Formula & Symmetry & System & Functional & Remark & Result & observed \\
\hline
MnPd & No. 221 & - & optB86b-vdW & - & ΔH_f -0.29 eV atom⁻¹ & - \\
Yb-211 (BaCuO5Yb2) & - & - & HSE06 hybrid DFT & - & calculated smallest direct band-gap energy E_g,dir 3.35 eV & - \\
ferrite (iron) & - & - & HSEsol & - & cell volume per atom 11.9 Å3/atom & volume 11.78 Å³/atom (diffraction) \\
cadmium orthosilicate & No. 70 & structure relaxed at the r²SCAN level & AFQMC & in a supercell of 14 atoms, carried to the infinite crystal by the RPA & cell volume per atom 12.4 Å3/atom & - \\
skutterudite CoAs3 & Im-3 & - & B3LYP & - & calculated E_gap 0.67 eV & band gap 0.25 eV (thermal gap, approximate) \\
KSb5S8 & Pc & - & rVV10 & - & ΔH_f -0.46 eV atom⁻¹ & - \\
honeycomb lithium iridate & - & - & revPBE+D3 & in its own antiferromagnetic order & magnetization M 0.00 μB/atom & - \\
bcc molybdenum & - & - & optB86b-vdW & - & magnetization M 0.00 μB/atom & - \\
CoGe3La & No. 107 & - & r2SCAN+rVV10 & - & cell length a 4.326 Å; unit cell dimension c 9.813 Å & a = 4.35, c = 9.868 Å (diffraction) \\
MoOCl2 & C2/m & - & revPBE & it relaxed far from the starting structure & cell volume per atom 26.7 Å3/atom & - \\
Hg2Pt & No. 123 & - & DFT (PBE) & - & compressional wave velocity v_p 2.90 km/s; transverse speed of sound 1.35 km/s; Debye temperature T_D 155 K & Debye temperature 167 K (tetragonal, from recoil-free fraction, two-phase HgPt + Hg2Pt sample, 199Hg Mössbauer spectroscopy) \\
B2 RuSc & No. 221 & - & PBE+D3 & - & cell length a 3.170 Å & a = 3.203 Å (experimental lattice constant quoted from earlier work) \\
defect pyrochlore silver antimonate & - & - & r2SCAN+D4 & - & cell length a 10.256 Å & a = 10.23 Å (cubic) \\
LuAu2 & I4/mmm & - & r2SCAN+rVV10 & - & E_coh 4.99 eV atom⁻¹ & - \\
α-germanium monoselenide & - & - & r2SCAN meta-GGA & - & static ε_r 16.1 & - \\
K2Mo2O7 & P-1 & - & PBE0 & - & ΔH_f -2.08 eV atom⁻¹ & - \\